Calculated properties

CdHgTe2 (space group P3m1), (11-20) surface, 6.9 Å film | HSE06 hybrid DFT | ionisation energy: 5.8 eV
monoclinic Sn2PtS2Se4 (space group Cm, monoclinic), nanosheet, 1L nanosheet | DFT (PBE) | ionisation energy: 5.7 eV
monoclinic AlBN2 (space group Cm, monoclinic), (010) facet, d_slab = 4.0 Å | r2SCAN meta-GGA | ionisation energy: 4.9 eV
Ge3H, sheet, with Br for the outermost H | HSE06 hybrid DFT | ionisation energy: 5.8 eV
herzenbergite (SnS), (010) facet, d_slab = 4.0 Å | DFT (PBEsol) | ionisation energy: 5.2 eV; vs experimental value: SnS (Pnma): ionisation energy 4.71 eV (single crystal, 300 K, XPS)
Ga3PAs2 (space group I-4m2), (100) surface, 7.9 Å film | HSE06@PBE | ionisation energy: 5.4 eV
ZnO, (10-10) facet, d_slab = 11.4 Å | DFT (PBE) | ionisation energy: 5.8 eV; vs experimental value: ionisation energy 8 eV ((10-10) face)
alpha-SnO, nanosheet, 2-layer | DFT-LDA | ionisation energy: 4.8 eV; vs experimental value: SnO (P4/nmm): ionisation energy 4.65 eV (film, p-type, measured in air, photoelectron spectroscopy in air)